DFT results

Q: What does r²SCAN+D3(BJ)-ATM give for triclinic C16H11ClO [P1, triclinic] ((001) in-plane biaxial strain of +0.5%)?
A: The volume is 10.1 Å³/atom.
When unstrained C16H11ClO (P1) is measured, the volume is 10.22 Å³/atom (100 K, diffraction).

Task: estimate the HSE12s result for Ba2Pt2Pd2Sb3 [I-4m2].
Answer: volume 25.5 Å³/atom

Task: estimate the SOGGA result for CaYLi2Sn2 [P-3m1].
Answer: volume 23.4 Å³/atom

Q: What does MACE-MPA-0 (machine-learned potential) give for rhombohedral Sr2CaB6O12 [R-3, rhombohedral]?
A: The volume is 12.2 Å³/atom.

Q: What does HSE06+D3 give for rhombohedral carbon dioxide (CO2) [R-3c, rhombohedral] (pressurized to 2 GPa)?
A: The volume is 12.9 Å³/atom.
Experimentally, CO2 (Pa-3) at ambient pressure has a volume of 14.82 Å³/atom (150 K, diffraction).

Task: estimate the MACE-MPA-0 (machine-learned potential) result for B20 chromium monosilicide (uniaxial [110] strain of -1.5%).
Answer: volume 12.4 Å³/atom
Measurements on unstrained CrSi (P213) find a volume of 12.33 Å³/atom (diffraction).

Q: What does DFT-PBEsol give for tetragonal V3Re5 [P4/mmm, tetragonal]?
A: The volume is 13.9 Å³/atom.

Q: What does PET-OMat-S (machine-learned potential) give for cubic potassium hexachlorostannate(IV) [Fm-3m, cubic] ((001) in-plane biaxial strain of -1%)?
A: The volume is 29.6 Å³/atom.
When unstrained K2SnCl6 (Fm-3m) is measured, the volume is 27.64 Å³/atom (diffraction).

Task: estimate the SCAN result for monoclinic MgSiAsP [C2, monoclinic] (ordered variant in I212121).
Answer: volume 21.9 Å³/atom

Task: estimate the DFT-r2SCAN result for trigonal HfMn3Ga8 [P3m1, trigonal] (pressurized to 6 GPa).
Answer: volume 15.2 Å³/atom

Task: estimate the DFT-r2SCAN result for monoclinic Pb6STe5 [C2/m, monoclinic] ((010) in-plane biaxial strain of -2%).
Answer: volume 32.5 Å³/atom

Q: What does OFR2 give for MnFe11Ir4 [Pm-3m] (+1.6% biaxial strain in the (001) plane)?
A: The volume is 12.5 Å³/atom.

Task: estimate the r²SCAN+rVV10 result for trigonal Ge3S2Te4 [P3m1, trigonal] (pressurized to 3 GPa).
Answer: volume 23.4 Å³/atom

Q: What does DFT-PBEsol give for Y3Ru2Pb [P4/mmm]?
A: The volume is 21.9 Å³/atom.

Q: What does DFT-PBEsol give for FeCo2Ni9 [P4/mmm] (at 4 GPa)?
A: The volume is 10.3 Å³/atom.

Task: estimate the HISS result for CoPtNi2Si4 [I4mm] (-1.2% biaxial strain in the (001) plane).
Answer: volume 11.6 Å³/atom

Task: estimate the PET-OMat-S (machine-learned potential) result for rhombohedral CaPuO4 [R-3m, rhombohedral].
Answer: volume 12.9 Å³/atom

Task: estimate the PET-MAD-S 1.6 (machine-learned potential) result for BeSe2 [Pnnm] (at 4 GPa).
Answer: volume 16.9 Å³/atom

Q: What does DFT-r2SCAN give for Au4In [Imma]?
A: The volume is 18.6 Å³/atom.

Task: estimate the DFT-PBEsol result for Ti4FeRh [P4/mmm] (-1% uniaxial strain along [110]).
Answer: volume 14.3 Å³/atom

Task: estimate the DFT-r2SCAN result for rhombohedral ordered Mg0.8Zn0.2Te [R3m, rhombohedral].
Answer: volume 32.7 Å³/atom

Task: estimate the DFT-r2SCAN result for tetragonal Fe8Zn [I4/mmm, tetragonal].
Answer: volume 11.9 Å³/atom

Task: estimate the TM result for orthorhombic Sr2ZrPbO6 [Pmma, orthorhombic].
Answer: volume 14.4 Å³/atom

Task: estimate the DFT-r2SCAN result for CuAu-I-type PtMn ((100) in-plane biaxial strain of +2%).
Answer: volume 15.2 Å³/atom
When unstrained PtMn (P4/mmm) is measured, the volume is 13.79 Å³/atom (diffraction).

Q: What does DFT-r2SCAN give for orthorhombic silver aluminum disulfide (AgAlS2) [Pna21, orthorhombic]?
A: The volume is 21.3 Å³/atom.
When AgAlS2 (P3m1) is measured, the volume is 18.14 Å³/atom (diffraction).

Q: What does DFT-PBEsol give for tetragonal NbFeBC [P4/nmm, tetragonal]?
A: The volume is 9.7 Å³/atom.

Q: What does DFT-HSE06 give for tetragonal HfTi2Zn3 [P4/mmm, tetragonal]?
A: The volume is 16.2 Å³/atom.

Q: What does DFT-HSE06 give for LaAlP2O6 [R-3m] (at 15 GPa)?
A: The volume is 10.5 Å³/atom.

Q: What does LDA+U give for tetragonal Cs2FeBrF6 [I4/mmm, tetragonal] (ISPIN = 1) (remark: doubtful: the cells may differ in a second way, such as a distortion that only some of them made, so their differences needn't come from the stated change)?
A: The volume is 17.3 Å³/atom.

Q: What does rev-vdW-DF2 give for I [I4/mmm] (at 2 GPa)?
A: The volume is 34.6 Å³/atom.
Measurements on I (Cmce) at ambient pressure find a volume of 41.15 Å³/atom (100 K, diffraction).

Task: estimate the PET-OMat-S (machine-learned potential) result for monoclinic MnV5B8 [C2, monoclinic] ((100) in-plane biaxial strain of -1%).
Answer: volume 8.3 Å³/atom

Q: What does HSE06+D3 give for monoclinic CH2Br2 [C2/c, monoclinic]?
A: The volume is 19.9 Å³/atom.